First-principles data

HSE06+D3 run on t-selenium, +1.5% uniaxial deformation along [11̄00] (remark: without LO-TO splitting) finished: highest zone-center phonon frequency = 266 cm⁻¹ [observed: unstrained Se (trigonal, P3121): highest zone-centre phonon = 233 cm⁻¹ (vibrational spectroscopy)]
DFT-PBEsol run on WSc₃O (Pm3̄m, no. 221) (remark: without LO-TO splitting) finished: highest zone-center phonon frequency = 457 cm⁻¹
DFT-PBEsol run on Ca3N2 (P-3m1), +1.2% biaxial strain in the (10-10) plane (remark: without LO-TO splitting) finished: highest zone-center phonon frequency = 414 cm⁻¹
DFT-r2SCAN run on Pd3In (Pm-3m), -1.6% uniaxial strain along [110] (remark: without LO-TO splitting) finished: highest zone-center phonon frequency = 201 cm⁻¹
DFT-PBEsol run on TaLiNaCsS₄ (I4̄, no. 82), under an applied pressure of 1 GPa (remark: without LO-TO splitting) finished: highest zone-center phonon frequency = 434 cm⁻¹
DFT (LDA) run on CdSn2As2 (R-3m), +1.5% shear strain between [11-20] and [1-100] (remark: without LO-TO splitting) finished: highest zone-center phonon frequency = 180 cm⁻¹
optPBE-vdW run on Ga₂Fe₂La (I4/mmm, no. 139) (remark: without LO-TO splitting) finished: highest zone-center phonon frequency = 240 cm⁻¹
DFT-PBEsol run on NiYB₂ (Amm2, no. 38), +1.5% uniaxial deformation along [100] (remark: without LO-TO splitting) finished: highest zone-center phonon frequency = 1009 cm⁻¹
DFT-r2SCAN run on Pt₄ScHfMg₂Sr₂ (C222, no. 21) (remark: without LO-TO splitting) finished: highest zone-center phonon frequency = 311 cm⁻¹
DFT-r2SCAN run on Ag₅Co (Cmmm, no. 65) (remark: not the ground state; without LO-TO splitting) finished: highest zone-center phonon frequency = 175 cm⁻¹
DFT-PBEsol run on SrBaCsO₆I (R3, no. 146) (remark: without LO-TO splitting) finished: highest zone-center phonon frequency = 677 cm⁻¹
DFT-PBEsol run on TiRhSi (P63/mmc) (remark: without LO-TO splitting) finished: highest zone-center phonon frequency = 351 cm⁻¹
PET-OMat-S (machine-learned potential) run on Sb₂GaN₂As (P3m1, no. 156), with the lattice vectors of In₂GaN₂As (remark: without LO-TO splitting) finished: highest zone-center phonon frequency = 459 cm⁻¹
PET-MAD-S 1.6 (machine-learned potential) run on CuAuCl₆ (R3̄, no. 148) (remark: without LO-TO splitting) finished: highest zone-center phonon frequency = 297 cm⁻¹
DFT-PBEsol run on CoPS (Pmn21) (remark: without LO-TO splitting) finished: highest zone-center phonon frequency = 463 cm⁻¹
DFT-PBEsol run on La₂Si₂Te (R3̄m, no. 166) (remark: without LO-TO splitting) finished: highest zone-center phonon frequency = 327 cm⁻¹
DFT-HSE06 run on InCaSeS (R3m, no. 160), with the lattice vectors of CaYSeS (remark: without LO-TO splitting) finished: highest zone-center phonon frequency = 243 cm⁻¹
DFT (LDA) run on CsK₂SbO₄ (I4̄, no. 82) (remark: without LO-TO splitting) finished: highest zone-center phonon frequency = 686 cm⁻¹
DFT-PBEsol run on KSrRhF6 (P312), +1% biaxial strain in the (11-20) plane (remark: without LO-TO splitting) finished: highest zone-center phonon frequency = 520 cm⁻¹
DFT-PBEsol run on ordered W₀.₅Mo₀.₅ (Cmmm, no. 65) (remark: without LO-TO splitting) finished: highest zone-center phonon frequency = 252 cm⁻¹
DFT-PBEsol run on Al₄NP₂As (Pmm2, no. 25), +0.5% uniaxial deformation along [001] (remark: without LO-TO splitting) finished: highest zone-center phonon frequency = 515 cm⁻¹
SevenNet-l3i5 (machine-learned potential) run on ZnCuAuBa (R3m, no. 160) (remark: without LO-TO splitting) finished: highest zone-center phonon frequency = 186 cm⁻¹
PET-OMAD-S (machine-learned potential) run on NiCoZr₂ (P2₁/m, no. 11) (remark: without LO-TO splitting) finished: highest zone-center phonon frequency = 222 cm⁻¹
DFT-r2SCAN run on PbMg₂SiSb₄ (I4̄, no. 82), (001) biaxial strain, ε = +0.8% (remark: without LO-TO splitting) finished: highest zone-center phonon frequency = 326 cm⁻¹